* Al8 Fe4 La1 (space group I4/mmm), at 5 GPa: PBEsol+SOC calculated bandgap energy 0.0 eV
* Re1 S4 Sn1 (space group C2/m), at 6 GPa: r²SCAN+rVV10 calculated bandgap energy 0.0 eV
* Ga5 N2 P2 Sb1 (space group I-4m2): HSE06 calculated bandgap energy 0.0 eV
* C26H26Br2N2S3 (space group P-1): HISS calculated bandgap energy 1.7 eV
* Ag6SeO6 (space group R-3), -1% biaxial strain in the (11-20) plane: HSE06 calculated bandgap energy 0.9 eV
* ordered Ba0.5Ca0.5Pb2 (space group Pnma), +4.5% biaxial strain in the (010) plane: HISS+SOC calculated bandgap energy 0.0 eV
* tetragonal SrTiO3 (space group I4/mcm), -2% biaxial strain in the (001) plane: PBEsol0 calculated bandgap energy 4.2 eV; vs measured: unstrained SrTiO3 (perovskite, I4/mcm): band gap = 3.22 eV (single crystal, 8 K, photoluminescence)
* C6 Si4 Ta1 W1 (space group P3m1): HSE06 calculated bandgap energy 0.0 eV
* CrAu3 (space group Pm-3m), spins up-up-down: HSE06 calculated bandgap energy 0.0 eV
* B2 N8 Sc3 Y3 (space group R3m): HISS+SOC calculated bandgap energy 1.3 eV
* VAu6Zn (space group P4/mmm): LDA calculated bandgap energy 0.0 eV
* B4 Cr3 (space group Immm): HISS+SOC calculated bandgap energy 0.0 eV; vs measured: band gap = 0 eV (metallic, no gap)
* F5 Ga1 Sn1 (space group C2/c): r2SCAN calculated bandgap energy 4.1 eV
* C32H26N2O4 (space group P-1): DSH calculated bandgap energy 1.9 eV
* Pb1 Se2 Zn1 (space group P4/mmm): optB88-vdW calculated bandgap energy 0.0 eV
* At1 Br3 Si1 (space group Pmn2_1): DD-r²SCANH calculated bandgap energy 5.6 eV
* As2 B7 Bi3 Sb2 (space group R3m): PBEsol calculated bandgap energy 0.2 eV
* ordered PtS0.5Se1.5, sheet, on the lattice of Ge2SSe3: LDA calculated bandgap energy 1.2 eV
* Mo2 Nb1 Si2 V3 (space group Pmm2), +1.5% uniaxial strain along [010], other dimensions held: HSE06 calculated bandgap energy 0.0 eV
* Fe2 Mn1 (space group C2/m), -1.5% uniaxial strain along [010]: HSE03 calculated bandgap energy 0.0 eV
* Cs2Hg2Te3 (space group C2/m): HSE03 calculated bandgap energy 0.7 eV
* Co1 O1 Sc2 (space group R-3m), -1% uniaxial strain along [0001]: SOGGA calculated bandgap energy 0.0 eV
* Y2Zn2Cd (space group P4/mbm): HSE06 calculated bandgap energy 0.0 eV
* S2 Se2 Sn1 Zr1 (space group P3m1), +2.4% biaxial strain in the (0001) plane: LDA calculated bandgap energy 0.5 eV